Computed values

Q: What does PBEsol0 give for CaC2-type BaO2?
A: The calculated band-gap energy is 4.44 eV.

Q: What does HISS give for MgTaCo2 in P4/mmm?
A: The calculated band-gap energy is 0.00 eV.

Q: What does HSE06 give for Sc6CuAuIn4 in I4/mmm, no. 139 (-3% biaxial strain in the (001) plane)?
A: The calculated band-gap energy is 0.00 eV.

Q: What does HISS give for SiO2 in P2_1, no. 4?
A: The calculated band-gap energy is 8.39 eV.
Experimentally, SiO2 (amorphous) has a band gap of 8.9 eV (approximate).

Task: estimate the HSE06+D3(BJ) result for MgAlBF8 in Cm.
Answer: calculated band-gap energy 9.74 eV

Task: estimate the HSE06 result for SrCdS2O8 in R-3, no. 148 (on the lattice of SrMgS2O8).
Answer: calculated band-gap energy 6.83 eV

Task: estimate the WC result for cubic SrCl2 (-2.4% biaxial strain in the (111) plane).
Answer: calculated band-gap energy 5.25 eV
In the lab, unstrained SrCl2 (Fm-3m) shows a band gap of 7.5 eV.

Task: estimate the r²SCAN+D3(BJ)-ATM result for NiAs-type MgTe (+1.5% biaxial strain in the (0001) plane).
Answer: calculated band-gap energy 1.29 eV
Measurements on unstrained MgTe (phase not stated) find a band gap of 3.49 eV.

Q: What does PBEsol give for CdZn4Te4S in I-4?
A: The calculated band-gap energy is 1.12 eV.

Task: estimate the optB88-vdW result for CdI2-type SiS2 (+3.6% shear strain between [11-20] and [0001]).
Answer: calculated band-gap energy 1.34 eV

Q: What does HSE06 give for In3AlP4 in R3m, no. 160 (+1.5% shear strain between [11-20] and [0001])?
A: The calculated band-gap energy is 1.90 eV.
Measurements on In3AlP4 (alloy, P63mc) find a band gap of 2.05 eV (nanostructure, 300 K, cathodoluminescence).

Q: What does r2SCAN give for GaAlN2 in P4/nmm, no. 129 (at 4 GPa)?
A: The calculated band-gap energy is 2.77 eV.